Simulation summary

CsK2BiF6 [R3], on the lattice of CsRb2BiF6
functional: PET-MAD-S 1.6 (machine-learned potential)
remark: without LO-TO splitting
top zone-centre optical mode: 400 1/cm

rhombohedral ordered Cd<sub>0.8</sub>Hg<sub>0.2</sub>Se [R3m], at 2 GPa
functional: HSE06
remark: without LO-TO splitting
top zone-centre optical mode: 206 1/cm

CuAl2-type CuIn<sub>2</sub> [I4/mcm]
functional: MACE-MPA-0 (machine-learned potential)
remark: without LO-TO splitting
top zone-centre optical mode: 152 1/cm

hexagonal SeZr<sub>2</sub> [P6<sub>3</sub>/mmc], +1% biaxial strain in the (11-20) plane
functional: PBEsol
remark: without LO-TO splitting
top zone-centre optical mode: 239 1/cm

cubic AgAlF<sub>6</sub>Tl<sub>2</sub> [Fm-3m]
functional: r2SCAN
remark: without LO-TO splitting
top zone-centre optical mode: 562 1/cm

orthorhombic CaMgO<sub>2</sub> [Pmmn]
functional: PET-OMAD-S (machine-learned potential)
remark: without LO-TO splitting
top zone-centre optical mode: 527 1/cm

monoclinic Ag<sub>2</sub>O<sub>4</sub>SiZn [Pc], -1% uniaxial strain along [001]
functional: HSE06
remark: without LO-TO splitting
top zone-centre optical mode: 933 1/cm

tetragonal AlBiO<sub>2</sub>S [P4mm]
functional: LDA
remark: without LO-TO splitting
top zone-centre optical mode: 583 1/cm

tetragonal RuTiZr<sub>2</sub> [I4/mmm]
functional: PBEsol
remark: without LO-TO splitting
top zone-centre optical mode: 252 1/cm

monoclinic CaS<sub>2</sub>Se<sub>3</sub>Sn<sub>4</sub> [Cm]
functional: r2SCAN
remark: without LO-TO splitting
top zone-centre optical mode: 210 1/cm

orthorhombic AuCd<sub>5</sub>Pd<sub>2</sub> [Cmmm]
functional: LDA
remark: without LO-TO splitting
top zone-centre optical mode: 193 1/cm

orthorhombic antimony(III) oxyfluoride [Pna2<sub>1</sub>]
functional: PET-OMat-S+D3(BJ) (machine-learned potential)
remark: without LO-TO splitting
top zone-centre optical mode: 674 1/cm

zinc aluminate spinel [Fd-3m], -3% biaxial strain in the (110) plane, other dimensions held
functional: r2SCAN
remark: without LO-TO splitting
top zone-centre optical mode: 841 1/cm
measured: unstrained ZnAl2O4 (Fd-3m): highest zone-centre phonon 758 cm⁻¹ (single crystal, Raman)

monoclinic ordered Sn<sub>0.125</sub>Ge<sub>0.125</sub>Si<sub>0.75</sub> [Pm], +2.25% shear strain between [100] and [001]
functional: r2SCAN
remark: without LO-TO splitting
top zone-centre optical mode: 498 1/cm

rhombohedral Ga<sub>2</sub>Se<sub>2</sub>SiSn [R3m]
functional: rVV10
remark: without LO-TO splitting
top zone-centre optical mode: 367 1/cm

rhombohedral rubidium dibromoiodide [R-3m]
functional: PBEsol
remark: without LO-TO splitting
top zone-centre optical mode: 170 1/cm